DFT results

- ErTeF (space group P4/nmm): GGA-PBEsol volume 19.9 Å^3/atom
- ZrAl3-type Pd3In (space group I4/mmm), +2% uniaxial strain along [001]: r2SCAN meta-GGA volume 16.0 Å^3/atom
- pilsenite (Bi4Te3) (space group R-3m): r2SCAN meta-GGA volume 36.0 Å^3/atom; vs expt.: volume = 34.22 Å³/atom (diffraction)
- Sc2Ni2Ge (space group Immm), +3% biaxial strain in the (010) plane: PET-OMAD-S (machine-learned potential) volume 16.0 Å^3/atom
- ordered Ga0.5Al0.5N (space group R3m), at 6 GPa: N12 volume 10.4 Å^3/atom
- Sr2Ga2Al2TeS7 (space group Cm), +2.4% uniaxial strain along [100]: GGA-PBEsol volume 24.2 Å^3/atom
- RbAlTe2 (space group C2/c): r2SCAN+D3(BJ) volume 37.7 Å^3/atom
- CdZnSSe (space group R3m), -4.5% uniaxial strain along [0001]: GGA-PBEsol volume 23.1 Å^3/atom
- Cu2CdSiSeTe3 (space group Cm), -2% uniaxial strain along [100]: HISS volume 26.3 Å^3/atom
- cubic ZnSe, +0.5% uniaxial strain along [110]: PET-OMat-S (machine-learned potential) volume 23.7 Å^3/atom; vs expt.: unstrained ZnSe (F-43m): volume = 22.55 Å³/atom (diffraction)
- CaZnOTe (space group P63mc): PBEsol+U volume 20.7 Å^3/atom
- YAuP2 (space group I-4m2): r2SCAN+rVV10 volume 19.7 Å^3/atom
- CoAg3Zn4 (space group P4/mmm): r2SCAN meta-GGA volume 14.5 Å^3/atom
- TiV3 (space group P4/nmm): PET-MAD-S 1.6 (machine-learned potential) volume 14.4 Å^3/atom
- Ti2MoAlN2 (space group Imm2): HISS volume 11.8 Å^3/atom
- Na4H2O2BrCl (space group Pm), -2% uniaxial strain along [010]: GGA-PBEsol volume 15.7 Å^3/atom
- SrNiSi (space group P4/nmm), -0.5% biaxial strain in the (001) plane: CHGNet 0.3.0 (machine-learned potential) (remark: doubtful: it relaxed to a cell whose proportions differ from the given one's by over 8%) volume 23.2 Å^3/atom
- B20 PdAl: GGA-PBEsol volume 14.3 Å^3/atom
- Ba2BiTaO6 (space group R-3): HSE06 hybrid DFT volume 15.7 Å^3/atom
- MgCdZn2Se4 (space group I-42m): MACE-MPA-0+D3(BJ) (machine-learned potential) volume 25.0 Å^3/atom
- HfCoZn (space group Cmcm), +0.75% uniaxial strain along [100]: r2SCAN meta-GGA volume 14.8 Å^3/atom
- TiMoC2 (space group R3m): r2SCAN+SOC volume 10.3 Å^3/atom
- CuS (space group Pmmn): DFT-LDA volume 15.3 Å^3/atom; vs expt.: CuS (P63/mmc): volume = 16.96 Å³/atom (295 K, diffraction)
- inverse Heusler Mn2RuSn (space group F-43m), -0.5% biaxial strain in the (111) plane: SevenNet-l3i5 (machine-learned potential) volume 15.5 Å^3/atom